Computed values

According to Boltzmann equation in r2SCAN, AlGe$_2$AsO$_8$ (space group Immm, #71) (temperature: 300, grain: 20) has a mean lattice thermal conductivity at 300 K by the Boltzmann equation in r2SCAN of 32.41 W/(m K), a lattice thermal conductivity in its worst direction at 300 K by the Boltzmann equation in r2SCAN of 28.27 W/(m K), a ratio of the best direction's lattice thermal conductivity to the worst's at 300 K by the Boltzmann equation in r2SCAN of 1.39, a mean width of the phonons, as a share of their frequency, at 300 K by the Boltzmann equation in r2SCAN of 0.88 %, a share of the lattice thermal conductivity that is tunnelling between modes at 300 K by the Boltzmann equation in r2SCAN of 1.43 % and a mean lattice thermal conductivity in r2SCAN at 300 K in grains of 20 nm of 9.5 W/(m K).
At the Boltzmann equation in r2SCAN+rVV10 level, ZnSb2 (space group P21/c) (temperature: 300) shows a mean lattice thermal conductivity at 300 K by the Boltzmann equation in r2SCAN of 6.75 W/(m K), a lattice thermal conductivity in its worst direction at 300 K by the Boltzmann equation in r2SCAN of 5.56 W/(m K), a ratio of the best direction's lattice thermal conductivity to the worst's at 300 K by the Boltzmann equation in r2SCAN of 1.61, a mean width of the phonons, as a share of their frequency, at 300 K by the Boltzmann equation in r2SCAN of 0.99 % and a share of the lattice thermal conductivity that is tunnelling between modes at 300 K by the Boltzmann equation in r2SCAN of 1.85 %.
At the Boltzmann equation in r2SCAN level, YCo$_3$O$_6$ (space group C2/m, #12) (temperature: 300) shows a mean lattice thermal conductivity at 300 K by the Boltzmann equation in r2SCAN of 31.37 W/(m K), a lattice thermal conductivity in r2SCAN at 300 K in the worst direction of 14.83 W/(m K), a ratio of the lattice thermal conductivity in r2SCAN at 300 K in the best direction to that in the worst of 3, a mean width of the phonons, as a share of their frequency, in r2SCAN at 300 K of 0.5 % and a share of the lattice thermal conductivity that is tunnelling between modes at 300 K by the Boltzmann equation in r2SCAN of 0.86 %.
According to Boltzmann equation in r2SCAN, the copper zinc titanium telluride Cu2ZnTiTe4 (space group P31) (temperature: 300) has a mean lattice thermal conductivity at 300 K by the Boltzmann equation in r2SCAN of 4.34 W/(m K), a lattice thermal conductivity in its worst direction at 300 K by the Boltzmann equation in r2SCAN of 4.29 W/(m K), a ratio of the best direction's lattice thermal conductivity to the worst's at 300 K by the Boltzmann equation in r2SCAN of 1.02, a mean width of the phonons, as a share of their frequency, at 300 K by the Boltzmann equation in r2SCAN of 1.07 % and a share of the lattice thermal conductivity that is tunnelling between modes at 300 K by the Boltzmann equation in r2SCAN of 2.58 %.
According to Boltzmann equation in r2SCAN, cubic Mg$_2$Ge (temperature: 300) has a mean lattice thermal conductivity at 300 K by the Boltzmann equation in r2SCAN of 10.22 W/(m K), a lattice thermal conductivity in its worst direction at 300 K by the Boltzmann equation in r2SCAN of 10.22 W/(m K), a ratio of the best direction's lattice thermal conductivity to the worst's at 300 K by the Boltzmann equation in r2SCAN of 1.00, a mean width of the phonons, as a share of their frequency, in r2SCAN at 300 K of 1.1 % and a share of the lattice thermal conductivity that is tunnelling between modes at 300 K by the Boltzmann equation in r2SCAN of 2.09 %. Experimentally, it has a thermal conductivity of 6.6 W/(m K) (antifluorite, lattice part).
At the Boltzmann equation in r2SCAN level, TlCl$_3$ (space group Fddd, #70) (temperature: 300) shows a mean lattice thermal conductivity at 300 K by the Boltzmann equation in r2SCAN of 0.69 W/(m K), a lattice thermal conductivity in its worst direction at 300 K by the Boltzmann equation in r2SCAN of 0.46 W/(m K), a ratio of the best direction's lattice thermal conductivity to the worst's at 300 K by the Boltzmann equation in r2SCAN of 1.88, a mean width of the phonons, as a share of their frequency, in r2SCAN at 300 K of 6.4 % and a share of the lattice thermal conductivity that is tunnelling between modes in r2SCAN at 300 K of 29 %.
According to Boltzmann equation in r2SCAN, Cd$_4$In$_6$Sb$_{12}$Te (space group I-43m, #217) (temperature: 300) has a mean lattice thermal conductivity at 300 K by the Boltzmann equation in r2SCAN of 2.83 W/(m K), a lattice thermal conductivity in its worst direction at 300 K by the Boltzmann equation in r2SCAN of 2.83 W/(m K), a ratio of the best direction's lattice thermal conductivity to the worst's at 300 K by the Boltzmann equation in r2SCAN of 1.00, a mean width of the phonons, as a share of their frequency, at 300 K by the Boltzmann equation in r2SCAN of 1.73 % and a share of the lattice thermal conductivity that is tunnelling between modes at 300 K by the Boltzmann equation in r2SCAN of 3.85 %.
At the Boltzmann equation in r2SCAN+rVV10 level, matlockite-type BiOI (temperature: 300) shows a mean lattice thermal conductivity at 300 K by the Boltzmann equation in r2SCAN of 2.66 W/(m K), a lattice thermal conductivity in its worst direction at 300 K by the Boltzmann equation in r2SCAN of 0.57 W/(m K), a ratio of the lattice thermal conductivity in r2SCAN with dispersion forces at 300 K in the best direction to that in the worst of 6.5, a mean width of the phonons, as a share of their frequency, in r2SCAN with dispersion forces at 300 K of 4.1 % and a share of the lattice thermal conductivity that is tunnelling between modes at 300 K by the Boltzmann equation in r2SCAN of 4.00 %.
According to Boltzmann equation in r2SCAN, chalcopyrite BeSiN2 (space group I-42d) (temperature: 300, grain: 20) has a mean lattice thermal conductivity at 300 K by the Boltzmann equation in r2SCAN of 179.07 W/(m K), a lattice thermal conductivity in its worst direction at 300 K by the Boltzmann equation in r2SCAN of 166.28 W/(m K), a ratio of the best direction's lattice thermal conductivity to the worst's at 300 K by the Boltzmann equation in r2SCAN of 1.23, a mean width of the phonons, as a share of their frequency, at 300 K by the Boltzmann equation in r2SCAN of 0.15 %, a share of the lattice thermal conductivity that is tunnelling between modes at 300 K by the Boltzmann equation in r2SCAN of 0.35 % and a mean lattice thermal conductivity in r2SCAN at 300 K in grains of 20 nm of 26.5 W/(m K).
At the Boltzmann equation in r2SCAN+rVV10 level, RuBe3AlB (space group R3m) (temperature: 300, grain: 20) shows a mean lattice thermal conductivity at 300 K by the Boltzmann equation in r2SCAN of 29.67 W/(m K), a lattice thermal conductivity in its worst direction at 300 K by the Boltzmann equation in r2SCAN of 28.14 W/(m K), a ratio of the best direction's lattice thermal conductivity to the worst's at 300 K by the Boltzmann equation in r2SCAN of 1.16, a mean width of the phonons, as a share of their frequency, at 300 K by the Boltzmann equation in r2SCAN of 0.45 %, a share of the lattice thermal conductivity that is tunnelling between modes at 300 K by the Boltzmann equation in r2SCAN of 0.56 % and a mean lattice thermal conductivity in r2SCAN with dispersion forces at 300 K in grains of 20 nm of 9.02 W/(m K).
According to Boltzmann equation in r2SCAN, half-Heusler TiNiSn (space group F-43m) has a mean lattice thermal conductivity at 300 K by the Boltzmann equation in r2SCAN of 17.70 W/(m K), a lattice thermal conductivity in its worst direction at 300 K by the Boltzmann equation in r2SCAN of 17.70 W/(m K), a ratio of the best direction's lattice thermal conductivity to the worst's at 300 K by the Boltzmann equation in r2SCAN of 1.00, a mean width of the phonons, as a share of their frequency, at 300 K by the Boltzmann equation in r2SCAN of 0.57 % and a share of the lattice thermal conductivity that is tunnelling between modes at 300 K by the Boltzmann equation in r2SCAN of 0.48 %. Experimentally, it has a thermal conductivity of 9 W/(m K) (half-Heusler, polycrystal, 298 K, approximate, total).
At the Boltzmann equation in r2SCAN level, SrHfTaVCo2RuSb4 (space group R3m) (temperature: 300) shows a mean lattice thermal conductivity at 300 K by the Boltzmann equation in r2SCAN of 6.39 W/(m K), a lattice thermal conductivity in its worst direction at 300 K by the Boltzmann equation in r2SCAN of 3.54 W/(m K), a ratio of the best direction's lattice thermal conductivity to the worst's at 300 K by the Boltzmann equation in r2SCAN of 2.20, a mean width of the phonons, as a share of their frequency, at 300 K by the Boltzmann equation in r2SCAN of 0.61 % and a share of the lattice thermal conductivity that is tunnelling between modes at 300 K by the Boltzmann equation in r2SCAN of 2.02 %.
At the Boltzmann equation in r2SCAN+rVV10 level, HfSnSe3 (space group Pnma) (temperature: 300) shows a mean lattice thermal conductivity at 300 K by the Boltzmann equation in r2SCAN of 1.76 W/(m K), a lattice thermal conductivity in its worst direction at 300 K by the Boltzmann equation in r2SCAN of 0.59 W/(m K), a ratio of the best direction's lattice thermal conductivity to the worst's at 300 K by the Boltzmann equation in r2SCAN of 6.59, a mean width of the phonons, as a share of their frequency, at 300 K by the Boltzmann equation in r2SCAN of 2.61 % and a share of the lattice thermal conductivity that is tunnelling between modes at 300 K by the Boltzmann equation in r2SCAN of 5.70 %.
At the Boltzmann equation in r2SCAN level, ZnAl2SiN4 (space group I-4) (temperature: 300, grain: 20) shows a mean lattice thermal conductivity at 300 K by the Boltzmann equation in r2SCAN of 70.68 W/(m K), a lattice thermal conductivity in its worst direction at 300 K by the Boltzmann equation in r2SCAN of 69.59 W/(m K), a ratio of the best direction's lattice thermal conductivity to the worst's at 300 K by the Boltzmann equation in r2SCAN of 1.05, a mean width of the phonons, as a share of their frequency, at 300 K by the Boltzmann equation in r2SCAN of 0.34 %, a share of the lattice thermal conductivity that is tunnelling between modes at 300 K by the Boltzmann equation in r2SCAN of 0.19 % and a mean lattice thermal conductivity in r2SCAN at 300 K in grains of 20 nm of 10.8 W/(m K).
At the Boltzmann equation in r2SCAN level, Y2W3O12 (space group C2/c) (temperature: 300) shows a mean lattice thermal conductivity at 300 K by the Boltzmann equation in r2SCAN of 1.83 W/(m K), a lattice thermal conductivity in its worst direction at 300 K by the Boltzmann equation in r2SCAN of 1.61 W/(m K), a ratio of the best direction's lattice thermal conductivity to the worst's at 300 K by the Boltzmann equation in r2SCAN of 1.29, a mean width of the phonons, as a share of their frequency, in r2SCAN at 300 K of 2.9 % and a share of the lattice thermal conductivity that is tunnelling between modes at 300 K by the Boltzmann equation in r2SCAN of 25.00 %.
According to Boltzmann equation in r2SCAN, InS (space group Pnnm, #58) (temperature: 300) has a mean lattice thermal conductivity at 300 K by the Boltzmann equation in r2SCAN of 6.08 W/(m K), a lattice thermal conductivity in its worst direction at 300 K by the Boltzmann equation in r2SCAN of 3.11 W/(m K), a ratio of the best direction's lattice thermal conductivity to the worst's at 300 K by the Boltzmann equation in r2SCAN of 2.81, a mean width of the phonons, as a share of their frequency, at 300 K by the Boltzmann equation in r2SCAN of 1.69 % and a share of the lattice thermal conductivity that is tunnelling between modes at 300 K by the Boltzmann equation in r2SCAN of 1.27 %.
At the Boltzmann equation in r2SCAN+rVV10 level, Se$_2$S (space group P2$_1$/c, #14) (temperature: 300) shows a mean lattice thermal conductivity at 300 K by the Boltzmann equation in r2SCAN of 1.24 W/(m K), a lattice thermal conductivity in its worst direction at 300 K by the Boltzmann equation in r2SCAN of 0.38 W/(m K), a ratio of the best direction's lattice thermal conductivity to the worst's at 300 K by the Boltzmann equation in r2SCAN of 7.54, a mean width of the phonons, as a share of their frequency, at 300 K by the Boltzmann equation in r2SCAN of 3.15 % and a share of the lattice thermal conductivity that is tunnelling between modes at 300 K by the Boltzmann equation in r2SCAN of 7.32 %.
At the Boltzmann equation in r2SCAN level, Cu$_3$Au$_3$Nb$_2$Se$_8$ (space group R3m, #160) (temperature: 300) shows a mean lattice thermal conductivity at 300 K by the Boltzmann equation in r2SCAN of 0.58 W/(m K), a lattice thermal conductivity in its worst direction at 300 K by the Boltzmann equation in r2SCAN of 0.53 W/(m K), a ratio of the best direction's lattice thermal conductivity to the worst's at 300 K by the Boltzmann equation in r2SCAN of 1.28, a mean width of the phonons, as a share of their frequency, at 300 K by the Boltzmann equation in r2SCAN of 4.34 % and a share of the lattice thermal conductivity that is tunnelling between modes at 300 K by the Boltzmann equation in r2SCAN of 14.47 %.
At the Boltzmann equation in r2SCAN+D4 level, CdSb2I2 (space group R-3m) (temperature: 300) shows a mean lattice thermal conductivity at 300 K by the Boltzmann equation in r2SCAN of 1.95 W/(m K), a lattice thermal conductivity in its worst direction at 300 K by the Boltzmann equation in r2SCAN of 0.30 W/(m K), a ratio of the best direction's lattice thermal conductivity to the worst's at 300 K by the Boltzmann equation in r2SCAN of 9.12, a mean width of the phonons, as a share of their frequency, at 300 K by the Boltzmann equation in r2SCAN of 4.01 % and a share of the lattice thermal conductivity that is tunnelling between modes at 300 K by the Boltzmann equation in r2SCAN of 3.12 %.
At the Boltzmann equation in r2SCAN level, Ba$_6$HfO$_8$ (space group Fm-3m, #225) (temperature: 300) shows a mean lattice thermal conductivity at 300 K by the Boltzmann equation in r2SCAN of 1.84 W/(m K), a lattice thermal conductivity in its worst direction at 300 K by the Boltzmann equation in r2SCAN of 1.84 W/(m K), a ratio of the best direction's lattice thermal conductivity to the worst's at 300 K by the Boltzmann equation in r2SCAN of 1.00, a mean width of the phonons, as a share of their frequency, in r2SCAN at 300 K of 5.6 % and a share of the lattice thermal conductivity that is tunnelling between modes in r2SCAN at 300 K of 21 %.
According to Boltzmann equation in r2SCAN, GeO$_2$ (space group I4$_1$/amd, #141) (temperature: 300, grain: 20) has a mean lattice thermal conductivity at 300 K by the Boltzmann equation in r2SCAN of 36.62 W/(m K), a lattice thermal conductivity in its worst direction at 300 K by the Boltzmann equation in r2SCAN of 33.14 W/(m K), a ratio of the best direction's lattice thermal conductivity to the worst's at 300 K by the Boltzmann equation in r2SCAN of 1.16, a mean width of the phonons, as a share of their frequency, at 300 K by the Boltzmann equation in r2SCAN of 1.17 %, a share of the lattice thermal conductivity that is tunnelling between modes at 300 K by the Boltzmann equation in r2SCAN of 0.90 % and a mean lattice thermal conductivity in r2SCAN at 300 K in grains of 20 nm of 10.3 W/(m K). In the lab, GeO2 (P42/mnm) shows a thermal conductivity of 52.9 W/(m K) (film, 1100 nm, along c, 300 K, time-domain thermoreflectance).
At the Boltzmann equation in r2SCAN level, ZrSiO$_4$ (space group Cmcm, #63) (temperature: 300) shows a mean lattice thermal conductivity at 300 K by the Boltzmann equation in r2SCAN of 6.51 W/(m K), a lattice thermal conductivity in r2SCAN at 300 K in the worst direction of 3.84 W/(m K), a ratio of the lattice thermal conductivity in r2SCAN at 300 K in the best direction to that in the worst of 2.1, a mean width of the phonons, as a share of their frequency, in r2SCAN at 300 K of 2.5 % and a share of the lattice thermal conductivity that is tunnelling between modes at 300 K by the Boltzmann equation in r2SCAN of 5.22 %. Experiment gives ZrSiO4 (zircon, I41/amd) a thermal conductivity of 6.1 W/(m K) (ceramic).
According to Boltzmann equation in r2SCAN, Rb$_2$Hg$_3$Se$_2$S$_2$ (space group Pbcn, #60) (temperature: 300) has a mean lattice thermal conductivity at 300 K by the Boltzmann equation in r2SCAN of 0.41 W/(m K), a lattice thermal conductivity in its worst direction at 300 K by the Boltzmann equation in r2SCAN of 0.34 W/(m K), a ratio of the best direction's lattice thermal conductivity to the worst's at 300 K by the Boltzmann equation in r2SCAN of 1.36, a mean width of the phonons, as a share of their frequency, in r2SCAN at 300 K of 6.5 % and a share of the lattice thermal conductivity that is tunnelling between modes in r2SCAN at 300 K of 37 %.
According to Boltzmann equation in r2SCAN, PbMnVO$_5$ (space group Pbam, #55) (temperature: 300) (remark: without scattering by spins) has a mean lattice thermal conductivity at 300 K by the Boltzmann equation in r2SCAN of 1.99 W/(m K), a lattice thermal conductivity in its worst direction at 300 K by the Boltzmann equation in r2SCAN of 1.66 W/(m K) and a ratio of the best direction's lattice thermal conductivity to the worst's at 300 K by the Boltzmann equation in r2SCAN of 1.40.